Calculated properties

At the r2SCAN meta-GGA level, Cr4ZnB4 (Immm) shows a ρ_calc of 6.44 g cm⁻³, a decomposition energy (negative if stable) of 43 meV atom⁻¹, a cohesive energy of 4.80 eV atom⁻¹ and a DOS at the Fermi level of 0.32 per eV per atom.
At the r2SCAN meta-GGA level, LaYO2Se (P3m1, trigonal) shows a maximum thickness-extensional electromechanical coupling k_t² of 0.2 %, a maximum longitudinal piezoelectric strain coefficient of 2.3 pC/N, a maximum longitudinal piezoelectric stress coefficient of 0.22 C/m², a largest thin-film transverse piezoelectric coefficient e31,f of 0.30 C/m², a maximum piezoelectric voltage constant g33 of 17.0 mV m/N and a largest ratio of the squared effective piezoelectric coefficient e31,f to the absolute permittivity of 0.7 GPa.
At the HSE06 hybrid DFT level, KBiTi2O6 (R3, rhombohedral) shows a theoretical minimum direct band gap of 4.62 eV and a ρ_calc of 4.90 g cm⁻³. In experiments on K0.5Bi0.5TiO3 (alloy, P4mm), the optical gap is 3.01 eV (ceramic, direct, (αhν)^2 plot, UV-visible Tauc plot). In experiments on K0.5Bi0.5TiO3 (alloy, tetragonal, P4mm), the density is 5.77 g/cm³ (ceramic, 298 K, X-ray density, powder XRD Rietveld).
At the phonons alone in PBEsol, at 300 K level, NiPtZn2 (Pmmm) shows an electron mean free path at 300 K of 30.2 nm.
At the r2SCAN with spin-orbit coupling level, scheelite-type PWO shows an energy gap from the r2SCAN meta-GGA with spin-orbit interaction of 3.33 eV. As measured, PbWO4 (I41/a) has a band gap of 4.7 eV (thermoluminescence and photocurrent).
At the r2SCAN+rVV10 level, LaYON (R3m, rhombohedral) shows a formation energy per atom of -2.56 eV atom⁻¹.
At the a calculation of effective masses (r2SCAN on HSE06's structure, without spin-orbit coupling) level, LiNbO3-type zinc metagermanate shows a lowest hole effective mass in any crystal direction of 2.54 m_e, a highest hole effective mass in any crystal direction of 4.39 m_e, a separation ΔE between the top valence band and the next lower band at the hole band edge of 0.00 eV, a smallest vertical gap to the next band up among states near the conduction band edge of 3.60 eV and a minimum energy spacing between the highest and second-highest valence bands near the band edge of 0.00 eV.
According to a learned potential, on a structure that the potential relaxed and DFT didn't, osmium trioxide (Fd-3m, cubic) has an equilibrium volume V0 from ML force field relaxation only (no DFT relaxation) of 15.85 Å^3/atom, an E_f (MLIP energy and geometry, not DFT-relaxed) of -0.762 eV atom⁻¹ and a ΔE_MLIP vs. competing phases (MLIP-relaxed, not DFT-relaxed) of 145 meV atom⁻¹.
According to strained cells' stresses (r2SCAN), Cu2PdWSe4 (P-42m) (temperature: 300, bands: hse06, carriers: electrons, doping: 19) has a longitudinal modulus used as AMSET input of 73 GPa.
At the r2SCAN meta-GGA level, Nb2GeB2 (R-3m, rhombohedral) shows a formation energy per atom of -0.56 eV atom⁻¹.
According to HSE06 hybrid DFT, NaAg(IO3)2 (P21/c) has a theoretical electronic band gap of 4.16 eV.
According to HSE06 hybrid DFT, cesium dititanate (C2/m, monoclinic) has a theoretical minimum direct band gap of 5.27 eV, a ρ_calc of 4.51 g cm⁻³ and a decomposition energy (negative if stable) of -14 meV atom⁻¹.